Compound	Symmetry	Case	Functional	Remark	Result	lab value
MnBiS₃	C2/m	-	rev-vdW-DF2	-	highest spin magnetic moment among all atomic sites 2.576 Bohr magnetons	-
AuAlS₂	P4/mmm	-	rev-vdW-DF2	-	mean density of states in a window of roughly ±0.4 eV centred on E_F 0.324 states/eV per atom; G_VRH 39.63 GPa; polycrystalline Young's modulus (Hill) 104.8 GPa; elastic stiffness constant C11 145.1 GPa; elastic stiffness constant C12 84.33 GPa; elastic stiffness constant C13 56.87 GPa	-
BiInSe₃	-	two-dimensional (2D) nanosheet, +3% biaxial strain in its plane	DFT (PBEsol)	without LO-TO splitting	highest optical phonon frequency at Γ 183 1/cm	-
ordered Sn₀.₅Si₀.₅O₂	I4₁md	-	HSE06+D3(BJ)-ATM	-	computed energy gap 4.31 eV	-
AgCoAl	I4mm	-	DFT (PBEsol)	-	volume per atom 13.4 A^3/atom	-
GeSb₂Te₄	R3m	+3% uniaxial strain along [1-100], other dimensions held	rev-vdW-DF2	-	mean NN distance 3.001 Å; minimum first-shell coordination distance d_min of Te 2.861 Å; d_max from Te to its first coordination shell 3.344 Å	-
TiNb₂CN₂	I4mm	-1.6% uniaxial strain along [001]	DFT (PBE)	-	mean density of states in a window of roughly ±0.2 eV centred on E_F 0.405 states/eV per atom; energy relative to the unstrained structure 5.144 meV atom⁻¹; applied uniaxial stress (σ > 0 for tension) -9.866 GPa	-
LuGaO3	P63/mmc	+2.25% shear strain between [0001] and [11-20]	DFT (PBEsol)	-	harmonic mean of the directional hole effective masses 1.127 m_e	-
cubic NbC	-	-	MS2	-	volume per atom 11.1 A^3/atom	volume = 11.16 Å³/atom (diffraction)
Ge2HfZrO6	I4mm	at 6 GPa	DFT-LDA	-	computed energy gap 1.34 eV	-
6H-ZnS	-	started as P63mc (form 1)	DFT-LDA	doubtful: it includes the strain energy of another functional's geometry	E_f -0.87 eV atom⁻¹	ZnS (β, F-43m): formation enthalpy = -203 kJ/mol
Mo2Al3	I4/mmm	-	DFT (PBE)	-	bulk resistivity × MFP, basal plane 11.79 10⁻¹⁶ Ω m²; bulk resistivity × MFP, c direction 15.42 10⁻¹⁶ Ω m²; isotropic Poisson ratio (VRH) 0.317	-
SnSi3C2Ge2	Cm	+1% biaxial strain in the (001) plane, other dimensions held	r2SCAN meta-GGA	-	mean NN distance 2.069 Å; minimum first-shell coordination distance d_min of Si 1.907 Å; d_max from Si to its first coordination shell 2.134 Å	-
HfSiO₄	Cmmm	-	DFT (PBE)	-	E_f -2.92 eV atom⁻¹	HfSiO4 (I41/amd): formation enthalpy = -2050 kJ/mol (powder, 298 K, drop solution calorimetry)
Sr₂InPS₆	Pmm2	-	DFT (PBEsol)	-	volume per atom 23.5 A^3/atom	-
SnGeSb₄Te₈	-	two-dimensional (2D) nanosheet, +2% uniaxial strain along a shortest lattice vector, other dimensions held	HSE03	-	computed energy gap 0.64 eV	-